Computed values

Compound & Symmetry & System & Functional & Calculated min. direct gap [eV] & experiment \\
\hline
W$_3$MoSe$_6$Te$_2$ & Pmm2, No. 25 & under +1.8% shear between [010] and [001] & GW (G0W0 from PBE) & 1.118 & - \\
Sc2O2Se & I4/mmm & - & LDA & 1.991 & - \\
GeSi$_3$O$_8$ & P2/m, No. 10 & biaxial ε$_∥$ = +1%, (010) plane & r²SCAN & 4.554 & - \\
InNbO4 & P-4m2 & - & GW (G0W0 from PBE) & 3.518 & - \\
ZrTiS6 & - & sheet, +4.5% biaxial strain in its plane & HSE & 1.698 & - \\
cubic GaN & - & biaxial ε$_∥$ = -2.4%, (001) plane & r²SCAN & 2.242 & unstrained GaN (cubic, F-43m): band gap = 3.23 eV (300 K) \\
CdZnSeS & Pmm2 & - & GW (G0W0 from PBE) & 1.620 & Cd0.5Zn0.5S0.5Se0.5 (wurtzite, P63mc): band gap = 2.43 eV (film, 300 K, optical transmission) \\
ZrSnS4 & Pc & - & GW (G0W0 from PBE) & 1.117 & - \\
Cs2PdC2 & P-3m1 & - & GW (G0W0 from PBE) & 2.433 & - \\
HfO$_2$ & P6$_4$22, No. 181 & - & HSE06@PBE & 6.084 & HfO2 (monoclinic, P21/c): smallest direct gap = 5.61 eV (powder, 300 K, diffuse reflectance) \\
KNbO$_3$ & P4mm, No. 99 & biaxial ε$_∥$ = +1.5%, (001) plane & LDA & 2.195 & - \\
TaNbO$_5$ & Cm, No. 8 & - & r²SCAN & 3.399 & - \\